Calculations on Ba3PdIn2 (space group C2/c) with r2SCAN yield a heat of formation of -0.54 eV/atom. With the Boltzmann equation for a metal (r²SCAN, scaled by Ziman's formula, with PBEsol's spin-orbit correction), we obtain for CaLaPt2P2 (space group P-3m1) a Ziman resistivity ρ_e-ph at T = 77 K of 3.29 μΩ·cm. Calculations on Ho2MgSn2 (space group P4/mbm) with r²SCAN+rVV10 yield a modulus of rigidity (G) of 49 GPa and a Young's modulus (Y) of 120 GPa. With HSE06, we obtain for brownmillerite Ba2In2O5 a computed E_gap of 2.29 eV. Experiment gives it an optical gap of 2.94 eV (at an unstated temperature, by diffuse reflectance spectroscopy, on a polycrystal). Calculations on MgMnP2O7 (space group C2) with r²SCAN+U yield a modulus of rigidity (G) of 59 GPa and a Young's modulus (Y) of 153 GPa. Calculations on Mg7Pd2Ga2(001) (space group C2/m) with r2SCAN yield a surface energy per unit area of 0.79 J m-2. With HSE06, we obtain for CdInAsS (space group R3m) a computed E_gap of 0.92 eV. Calculations on Ti3P-type Ta3Si with r2SCAN yield a smallest unscreened plasma frequency for any polarisation direction of 1.56 eV, a max. eigenvalue of the ω_p tensor of 1.77 eV, an intraband plasma frequency for a-axis polarisation of 1.56 eV, an unscreened plasma frequency along b of 1.56 eV, a c-axis plasma energy ħω_p of 1.77 eV and a root mean square Fermi velocity of 1.91 10⁵ m/s. Calculations on BaBi2O5 (space group Cmcm) with r2SCAN yield a cell volume per atom of 17.7 A^3/atom. With HSE06, we obtain for zinc-blende ZnPo (remark: without spin-orbit coupling) a computed E_gap of 0.47 eV. Calculations on AgCuHgGeTe4 (space group I-4) with Boltzmann equation in the hybrid HSE06 (remark: k-mesh untested) yield a ratio of largest to smallest principal lattice thermal conductivity at 300 K from the phonon Boltzmann equation at the HSE06 level of 1.04, a lattice thermal conductivity along the least conductive direction at 300 K (BTE, HSE06) of 1.45 W/(m K) and an average lattice thermal conductivity at 300 K from the Boltzmann transport equation (HSE06) of 1.48 W/(m K). Calculations on Mg2CdO3 (space group P-3m1) with HSE06 yield a κ_L along a at 300 K (HSE06, BTE) of 10.78 W/(m K), a BTE-calculated LTC along the b axis at 300 K using HSE06 of 10.78 W/(m K), a HSE06 κ_ph(300 K) along the crystallographic c axis from the Peierls–Boltzmann equation of 7.20 W/(m K), a κ-weighted median phonon MFP (HSE06, BTE, 300 K) of 13.7 nm, a Tr(κ_L)/3 of the isotope-pure crystal at 300 K from the phonon Boltzmann equation with HSE06 of 9.85 W/(m K) and a four-phonon scattering fraction for heat-carrying phonons at 300 K (BTE, HSE06) of 7.7 %. With r²SCAN+U, we obtain for Cu3Mg2O5 (space group Cmmm) a density of 5.18 g/cc and a formation energy ΔE_cp relative to the most competing phases of 284 meV/atom. Calculations on BaSe3 (space group P-42_1m) with r2SCAN yield a m_e* of 0.57 m0. With r²SCAN+rVV10, we obtain for ordered Mg0.25Cd0.5Zn0.25Te (space group I-4) a κ_ph,a (300 K, r2SCAN BTE) of 4.85 W/(m K), a κ_lat,b (300 K, BTE, r2SCAN) of 4.85 W/(m K), a κ_L along c at 300 K (r2SCAN-BTE) of 4.43 W/(m K), a Λ_50 at 300 K (phonon BTE, r2SCAN) of 199.1 nm, an average lattice thermal conductivity κ_L at 300 K without isotope scattering (Boltzmann transport equation, r2SCAN) of 4.77 W/(m K) and a relative weight of four-phonon processes in the scattering of heat-conducting phonons at 300 K (r2SCAN Boltzmann transport) of 21.0 %. Calculations on Ca2NiWO6 (space group P21/c) with Boltzmann equation in r²SCAN+U yield a relative contribution of phonon coherences to the lattice thermal conductivity at 300 K (BTE, r2SCAN+U) of 9.36 % and a mean relative phonon linewidth at 300 K (BTE, r2SCAN+U) of 2.10 %. Calculations on Bi12OsO20 (space group I23) with r2SCAN yield a cell volume per atom of 16.3 A^3/atom. With r2SCAN, we obtain for LaPoF(10-10) (space group P6_3/mmc) a surface energy per unit area of 0.43 J m-2. With r2SCAN, we obtain for CaSiO3 (space group Imma) a cell volume per atom of 9.1 A^3/atom. Measurements on CaSiO3 (P-1) find a volume of 13.36 Å³/atom (diffraction). With HSE06, we obtain for Rb2PuSe3 (space group C2/m) a computed E_gap of 1.24 eV. With r2SCAN, we obtain for Ta2MnB2 (space group P4/mbm) a highest magnetic moment on any atom of 1.36 Bohr magnetons, a magnetization of 0.00 T, a magnitude of the spin polarization at the Fermi level of 0.00 % and an energy of the lowest non-ferromagnetic order relative to the ferromagnetic state of -27 meV per magnetic atom. With vdW-DF3-opt2, we obtain for ZrTiTe4 (space group P2/m) a magnetization M of 0.00 μ_B/atom. Calculations on KU2P3O14 (space group Pbcn) with r2SCAN yield a cell volume per atom of 15.7 A^3/atom. With r2SCAN, we obtain for Lu2PdSi3 (space group Pmm2) a modulus of rigidity (G) of 60 GPa and a Young's modulus (Y) of 153 GPa.